Compound & Space group & Case & Functional & Volume [Å³ per atom] & measured \\
\hline
MnSe2 & Pa-3 & spins ferromagnetic & DFT-PBE & 17.1 & - \\
rhombohedral ZnSiSb₂ & R3m & - & PET-OMat-S (machine-learned potential) & 28.7 & - \\
hexagonal titanium aluminum carbide Ti₃AlC₂ & P6₃/mmc & -1% biaxial strain parallel to (0001) & PET-OMAD-S (machine-learned potential) & 12.2 & - \\
rhombohedral ordered Hf₀.₄Ti₀.₆N & R-3m & - & DFT-PBE & 10.5 & - \\
orthorhombic ordered MgSe₀.₈Te₀.₂ & Imm2 & - & PET-OMAD-S (machine-learned potential) & 27.4 & - \\
orthorhombic ordered Sn₀.₇₅Si₀.₂₅O₂ & Cmmm & +2% biaxial strain parallel to (100) & MACE-MPA-0 (machine-learned potential) & 11.7 & - \\
wurtzite LiF & P6₃mc & - & CHGNet 0.3.0 (machine-learned potential) & 10.6 & LiF (Fm-3m): volume 8.17 Å³/atom (diffraction) \\
Mn2Fe2PdNi3 & P4mm & +1.5% uniaxial strain along [001] & PET-OMat-S (machine-learned potential) & 12.4 & - \\
c-Si & - & - & PET-OMAD-S (machine-learned potential) & 20.1 & volume 20.02 Å³/atom (diffraction) \\
trigonal ordered HgS₀.₅Te₀.₅ & P3m1 & -1% biaxial strain parallel to (0001) & DFT-PBEsol & 29.6 & - \\
WSSe & P-6m2 & at 3 GPa & r²SCAN+rVV10+SOC & 18.3 & - \\
AgBiV4O12 & P-1 & +3% uniaxial strain along [010] & PET-OMAD-S (machine-learned potential) & 14.9 & - \\
cubic AgAl intermetallic & P2₁3 & - & r²SCAN+SOC & 16.6 & AgAl (R-3m): volume 17.18 Å³/atom (diffraction) \\
rhombohedral ordered RuGe₀.₇₅Si₀.₂₅ & R3 & - & PET-OMat-S (machine-learned potential) & 14.3 & - \\
tetragonal HfO₂ & - & - & MACE-MPA-0 (machine-learned potential) & 11.3 & HfO2 (P21/c): volume 11.53 Å³/atom (diffraction) \\
rhombohedral ordered IrGe₀.₂₅Si₀.₇₅ & R3 & - & DFT-PBE & 13.9 & - \\